Simulation summary

Compound	Symmetry	measured	Functional	Remark	Computed energy gap [eV]
orthorhombic CoO₃Tb	-	-	HSE	4f levels left out	3.1
Cl₇Cu₂K₂	P1̄	-	HSE	-	0.8
AgCl₂Li	P4̄m2	-	HSE	-	4.1
AgMgGaF6	P-31c	-	GW (G₀W₀@r²SCAN)	-	6.6
AgAu₄Ba₂Sb₃	P4̄m2	-	HSE	-	0.0
BaCd₂CoF₈	P2/m	-	HSE	-	3.6
Ag₆GaMg₃	P2₁/m	-	r²SCAN	-	0.0
C4H10Sb	P-1	-	HSE	-	1.9
C₂H₇NO₂S	P2₁/c	-	HSE	-	7.3
K₂LiLuSb₂	Ibam	-	HSE	-	1.7
Hg3AsS4Br	P63mc	band gap = 2.43 eV (optical absorption)	HSE	-	2.4
Ba₂OTe	P4/nmm	optical gap = 3.0 eV (approximate value)	HSE	-	2.6